First-principles data

We ran SCAN+rVV10 on ZnMoN2 (P-3m1) and found that its density of states within about 0.4 eV of the Fermi energy is 0.325 states/eV per atom.
We ran r2SCAN+rVV10 on TiMoS₂Te₂ (P6̄m2, No. 187) and found that its density of states within about 0.2 eV of the Fermi energy is 0.657 states/eV per atom, its spin polarization P close to the Fermi level is 33.00 % and its largest single-site spin moment (m_max) is 0.157 μ_B.
When La₄Sc₂O (I4/mmm, No. 139) is calculated with HSE06 hybrid DFT, the E_f is -0.55 eV/atom.
When In₄Al₃P₄Bi₃ (R3m, No. 160) is calculated with r2SCAN meta-GGA, the volume is 28.2 Å^3/atom.
We ran HSE12 on Pd5AuSn3 (P63/mcm) (at 7.5 GPa) and found that its volume is 16.2 Å^3/atom.
When Au3Cu (Pmmn) (+0.8% biaxial strain in the (001) plane) is calculated with HSE06 hybrid DFT (remark: doubtful: the k-mesh, or the interpolation on it, may be too coarse), the density of states within about 0.2 eV of the Fermi energy is 0.261 states/eV per atom.
When C5H4F2OS2 (C2/c) (+1.5% biaxial strain in the (100) plane, other dimensions held) is calculated with r2SCAN+rVV10, the E(ε) − E(0) is 0.518 meV/atom and the average in-plane stress (tensile positive) is 0.404 GPa.
We ran HSE06 hybrid DFT on Sn₃HfO₈ (C222, No. 21) (cell parameters taken from Sn₃GeO₈) and found that its calculated band-gap energy is 4.95 eV.
When Al₈C₂S₇O (Cm, No. 8) (biaxial ε_∥ = -0.75%, (010) plane) is calculated with DD-RSH-CAM, the calculated minimum direct band gap is 3.598 eV.
When WMoS₂Se₂ (P3m1, No. 156) is calculated with r2SCAN meta-GGA, the calculated band-gap energy is 0.95 eV. As measured, WMoS2Se2 (alloy, P63/mmc) has an optical gap of 1.74 eV (nanostructure, UV-Vis absorbance).
When Nb₃SnS₅Se₃ (P3m1, No. 156) (under an applied pressure of 2 GPa) is calculated with rev-vdW-DF2, the calculated band-gap energy is 0.00 eV.
We ran WC on Pb₃CdSSe₃ (P4mm, No. 99) (biaxial ε_∥ = -1%, (001) plane) and found that its volume is 26.3 Å^3/atom.
We ran AM05 on SrPdPb₃ (I4mm, No. 107) and found that its E_f is -0.37 eV/atom.
When ZrTiO₄ (P2/c, No. 13) (biaxial ε_∥ = -2%, (010) plane) is calculated with DFT-LDA, the calculated minimum direct band gap is 3.362 eV. As measured, unstrained ZrTiO4 (alloy, Pbcn) has a band gap of 3.65 eV (diffuse reflectance at room temperature).
We ran revTPSS on InAl₃As₃P (Amm2, No. 38) (applied [100]–[001] shear of +3%) and found that its strong optical absorption onset E_onset at 10 μm⁻¹ is 2.524 eV, its R(589 nm) is 33.20 %, its RI at 589 nm is 3.709, its imaginary part of the refractive index at 589 nm is 0.189, its RI at 193 nm is 1.248 and its imaginary part of the refractive index at 193 nm is 2.625.
We ran r2SCAN meta-GGA on Fe₂NiPdTe₈ (C2/m, No. 12) (cell parameters taken from Fe₂PdPtTe₈) and found that its density of states within about 0.4 eV of the Fermi energy is 0.521 states/eV per atom, its spin polarization P close to the Fermi level is -26.11 % and its largest single-site spin moment (m_max) is 1.493 μ_B.